HSE06 run on V4ZnC2Sb (P-6m2) finished: electronic DOS in a window of about ±0.2 eV centered on the Fermi energy = 0.594 states/eV per atom
sX-LDA run on BaGeSi (P-6m2) finished: electronic DOS in a window of about ±0.2 eV centered on the Fermi energy = 0.505 states/eV per atom
HSE06 run on Ca6S5Se (C2/m), -2% uniaxial strain along [100] finished: computed minimum direct energy gap = 3.897 eV
LDA run on Cu3Au2Sn (C2/m), -3% biaxial strain in the (010) plane (remark: doubtful: it relaxed to a cell whose proportions differ from the given one's by over 8%) finished: electronic DOS in a window of about ±0.2 eV centered on the Fermi energy = 0.287 states/eV per atom, strain energy per atom = 5.516 meV per atom, average in-plane stress (tensile positive) = -1.885 GPa
r2SCAN run on Ag₂HgGeTe₄ (I-4), +1.5% (001) biaxial strain, out-of-plane dimension fixed (remark: doubtful: the gap is so narrow that the bands may be crossed or inverted) finished: computed band gap = 0.03 eV
SevenNet-l3i5 (machine-learned potential) run on delta-AuSn (P63/mmc), +3% uniaxial strain along [1-100] finished: softest optical mode frequency at q = 0 (negative if unstable) = 33.28 cm⁻¹
MACE-MPA-0 (machine-learned potential) run on Nb₄InZnC₂ (niobium indium zinc carbide) (P-6m2) finished: softest optical mode frequency at q = 0 (negative if unstable) = 63.69 cm⁻¹
HLE17 run on CGe₂Pb₃Si₂ (Cm) finished: electronic DOS in a window of about ±0.4 eV centered on the Fermi energy = 0.156 states/eV per atom
DD-RSH-CAM run on BeZnSe₂ (beryllium zinc selenide) (R3m) finished: computed band gap = 3.78 eV
PET-OMAD-S (machine-learned potential) run on MgO (magnesium oxide) (P6₃/m) (remark: without LO-TO splitting) finished: highest phonon wavenumber at q = 0 (without LO–TO splitting) = 662 cm⁻¹ [observed: MgO (rocksalt, Fm-3m): highest zone-centre phonon 396.5 cm⁻¹ (single crystal, 295 K, infrared reflectance)]
HSE06 run on CsZnP (P63/mmc) finished: ρ_calc = 4.418 g/cm³, nearest-neighbor distance averaged over all atoms = 2.845 Å, unit-cell edge length a = 4.130 Å, c-axis lattice parameter = 11.67 Å, average Cs-site bond length (12 nearest neighbors) = 3.767 Å
r2SCAN+D3(BJ) run on In2Ga2TeS5 (Cm) finished: effective mass of electrons = 0.23 m_e
r2SCAN run on intermetallic MgScPt (I4mm) finished: bulk resistivity × MFP, basal plane = 16.03 10⁻¹⁶ Ω m², (ρλ)_c = 44.00 10⁻¹⁶ Ω m²
r2SCAN run on In₄AlN₃Sb₂ (Cm) finished: mean atomic volume = 21.0 Å³/atom
PET-OMat-S (machine-learned potential) run on intermetallic ZnMg₂ (I4/mcm) finished: mean atomic volume = 19.9 Å³/atom
HSE06 run on Pt₄S₅Te₃ (P3m1) finished: electronic DOS in a window of about ±0.4 eV centered on the Fermi energy = 0.149 states/eV per atom
PET-OMAD-S (machine-learned potential) run on ScAlN₂ (scandium aluminum nitride) (P-3m1) finished: elastic modulus C44 = 152.3 GPa, νH = 0.200, polycrystalline longitudinal elastic wave velocity vl = 10.15 km/s, polycrystalline transverse sound velocity = 6.221 km/s, Debye temperature from elastic constants = 958.2 K
HSE06+D3(BJ) run on Hf₄AsPTe₄ (C2/m) finished: mean atomic volume = 23.5 Å³/atom
PBEsol run on MgCdZn₂Se₄ (magnesium cadmium zinc selenide) (I-42m) (remark: without LO-TO splitting) finished: highest phonon wavenumber at q = 0 (without LO–TO splitting) = 301 cm⁻¹
SG4 run on Y₃LuGa₃B (yttrium lutetium gallium boride) (Cm) finished: E_form = -0.49 eV atom⁻¹
vdW-DF2 run on Si₂STeSe₂ (Cm) finished: ω_max(Γ) of the simulation cell = 486.5 cm⁻¹, ΔH_mix relative to Si₂SSe₃ (Cm) and Si₂STe₃ (Cm) = 8.263 meV per atom
HSE06 run on ilmenite-type CaSnO₃ finished: unit-cell edge length a = 5.492 Å, c-axis lattice parameter = 15.33 Å, ρ_calc = 5.145 g/cm³, nearest-neighbor distance averaged over all atoms = 2.098 Å, minimum first-shell distance around Ca = 2.290 Å, longest center-to-vertex distance in the Ca coordination polyhedron = 2.466 Å [observed: a = 5.487, c = 15.287 Å (diffraction); CaSnO3 (perovskite type, Pnma): density 5.572 g/cm³ (X-ray cell volume)]
rVV10 run on PtSBr2 (P21/m), -1% biaxial strain in the (100) plane (remark: without LO-TO splitting) finished: highest phonon wavenumber at q = 0 (without LO–TO splitting) = 365 cm⁻¹
HSE06 run on Al₂BAs₃ (P3m1), (0001) in-plane biaxial strain of +3% finished: computed band gap = 0.92 eV